First-principles data

Crystal; Space group; Case; Method; Remark; Result; experiment
RbLiMgF4; P4/mmm; at 2 GPa; GW (G0W0@PBE); -; computed bandgap energy 9.54 eV; -
2H-WSSe; P6_3mc, #186; (0001) in-plane biaxial strain of +2%; PET-OMat-S+D3(BJ) (machine-learned potential); without LO-TO splitting; top zone-centre optical mode 414 cm^-1; WSSe (Janus 2H-type monolayer, P3m1): highest zone-centre phonon = 423 cm⁻¹ (monolayer, 10 K, Raman)
gamma-copper(I) chloride; -; -2% axial strain in the [001] direction; DFT (PBEsol); -; "energy difference ΔE with respect to the unstrained lattice 0.444 meV atom⁻¹; uniaxial stress (+ tensile, − compressive) -0.344 GPa"; -
ordered Sb2Se0.5Te2.5; P1, #1; -; r2SCAN+D3(BJ); doubtful: the gap is so narrow that the bands may be inverted; electron band mass 0.20 m0; -
2H-tungsten diselenide; P6_3/mmc, #194; +3.6% biaxial strain parallel to (0001), zero out-of-plane strain; PET-OMat-S+D3(BJ) (machine-learned potential); -; frequency of the lowest Γ-point optical mode (negative values denote imaginary frequencies) 17.10 cm^-1; -
Pb2ZrTiO6 (PZT 50/50); Pmm2, #25; -2.25% biaxial strain parallel to (001), zero out-of-plane strain; DFT (PBE); -; "energy difference ΔE with respect to the unstrained lattice 13.51 meV atom⁻¹; average of the two in-plane principal stresses (tension taken as positive) -7.079 GPa"; -
SnGeSeTe; R3m; +3% uniaxial strain along [0001], other dimensions held; DFT-LDA; without LO-TO splitting; top zone-centre optical mode 176 cm^-1; -
Mg4CdS3Se2; R3m, #160; -; r2SCAN meta-GGA; -; formation enthalpy -1.40 eV/atom; -